2H-MoTe2 (P63/mmc): calculated and measured properties

### Lattice thermal conductivity at 300 K
| source | value | notes |
|---|---|---|
| r2SCAN+rVV10 | 18.59 W/(m K) | calculated |
| rev-vdW-DF2 | 15.88 W/(m K) | calculated |
| Boltzmann equation in r2SCAN+rVV10 | 18.05 W/(m K) | calculated |
| rVV10 | 13.94 W/(m K) | calculated |
| Boltzmann equation in r2SCAN+D4 | 18.41 W/(m K) | calculated |
| expt. | 19 W/(m K) | thermal conductivity, single crystal, in the basal plane, 300 K, beam-offset TDTR |

### Density
| source | value | notes |
|---|---|---|
| r2SCAN+D4 | 7.51 g/cm³ | calculated |
| r2SCANh | 7.27 g/cm³ | calculated |
| r2SCAN meta-GGA | 7.2 g/cm³ | calculated |
| vdW-DF3-opt2 | 7.72 g/cm³ | calculated |
| derived from the RPA on the volume (on r2SCAN's orbitals) | 7.57 g/cm³ | calculated |
| rev-vdW-DF2 | 7.66 g/cm³ | calculated |
| optB86b-vdW | 7.67 g/cm³ | calculated |
| rVV10 | 7.31 g/cm³ | calculated |
| DFT (PBE) | 6.94 g/cm³ | calculated |
| r2SCAN+rVV10 | 7.568 g/cm³ | calculated |
| vdW-DF-cx | 7.88 g/cm³ | calculated |
| expt. | 7.7 g/cm³ | - |
| expt. | 7.8 g/cm³ | 2H (α) |

### Cohesive energy
| source | value | notes |
|---|---|---|
| r2SCAN meta-GGA | 3.69 eV/atom | calculated |
| r2SCAN+rVV10 | 3.98 eV/atom | calculated |
| the RPA on formation and cohesion (on PBEsol's orbitals) | 3.92 eV/atom | calculated |
| DFT (PBE) | 3.98 eV/atom | calculated |
| expt. | 4.05 eV per atom | heats of formation |